Calculated properties

GaBP$_2$ (R3m) (uniaxial strain ε = +3% along [11$\bar{2}$0]) was studied in PBEsol on HSE06 bands with spin–orbit coupling, where its μ$_n$ (directional avg., T = 300 K) equals 388.4 cm²/(V s), its electron mobility along the stress direction at room temperature equals 594.4 cm²/(V s), its average electron mobility perpendicular to the stress at room temperature equals 285.3 cm²/(V s), its μ$_h$ (300 K, directional average) equals 635.3 cm²/(V s), its longitudinal hole mobility μ$_h$ (along the stress, T = 300 K) equals 446.8 cm²/(V s) and its mean transverse hole mobility μ$_h$ (⊥ loading axis, T = 300 K) equals 729.6 cm²/(V s).

Within DFT (PBE), full-Heusler LiPd$_2$Ge (uniaxial strain ε = -2% along [001]) is found to have a density of electronic states g(E) within roughly 0.2 eV on either side of the Fermi level of 0.473 states/eV per atom, a mean magnitude of the group velocity on the Fermi surface of 6.744 10⁵ m/s, an energy relative to the unstrained structure of -0.025 meV per atom and a uniaxial stress (+ tensile, − compressive) of -0.154 GPa.

Hf2TaC2N (P3m1) was studied in DFT (PBE), where its cell volume per atom equals 11.9 Å^3/atom.

rocksalt indium(II) telluride (2 GPa) was studied in PET-OMat-S (machine-learned potential), where its cell volume per atom equals 29.8 Å^3/atom. In the lab, InTe (Fm-3m) at ambient pressure shows a volume of 29.22 Å³/atom (diffraction).